Simulation summary

AlGaNP (space group Pmn21) was studied in GGA-PBEsol, where its cell volume per atom equals 15.1 Å³ per atom.
WCrO6 (space group Pmma) was studied in GGA-PBEsol, where its cell volume per atom equals 13.6 Å³ per atom.
Within LDA, orthorhombic germanium monosulfide (space group Pnma) is found to have a cell volume per atom of 19.0 Å³ per atom. In the lab, it shows a volume of 20.48 Å³/atom (diffraction).
Within GGA-PBEsol, In2NSb (space group R3m) is found to have a cell volume per atom of 23.4 Å³ per atom.
Within PBE+D3(BJ), rhombohedral bismuth selenide (space group R-3m) is found to have a cell volume per atom of 28.2 Å³ per atom. Measurements on it find a volume of 28.38 Å³/atom (diffraction).
Zn4Sn4SbP7 (space group P1) was studied in r²SCAN, where its cell volume per atom equals 23.6 Å³ per atom.
Ti2ZrVGe2Si6 (space group C222) was studied in r²SCAN, where its cell volume per atom equals 14.7 Å³ per atom.
HfTe2 (space group C2/m) was studied in LDA, where its cell volume per atom equals 27.9 Å³ per atom.
Within MACE-MPA-0 (machine-learned potential), Al6As2PSb3 (space group P31m) is found to have a cell volume per atom of 25.9 Å³ per atom.
Within MACE-MPA-0 (machine-learned potential), InGaAl2O6 (space group Cm) is found to have a cell volume per atom of 11.2 Å³ per atom.
Mg4S3Te (space group Pm) was studied in r2SCAN+D3(BJ), where its cell volume per atom equals 24.6 Å³ per atom.
Within GGA-PBE, Ge4Sn (space group Imm2) is found to have a cell volume per atom of 26.5 Å³ per atom.
Fe2CoAu (space group Pmmm) was studied in EAM (force field) (remark: doubtful: it relaxed to a cell whose proportions differ from the given one's by over 8%), where its cell volume per atom equals 12.8 Å³ per atom.
Within PET-OMat-S (machine-learned potential), CaZnCr4S8 (space group F-43m) is found to have a cell volume per atom of 19.6 Å³ per atom.
HfWO4 (space group Pc) was studied in GGA-PBE, where its cell volume per atom equals 11.1 Å³ per atom.
OsFeSb3As (space group Pm) was studied in GGA-PBE, where its cell volume per atom equals 20.4 Å³ per atom.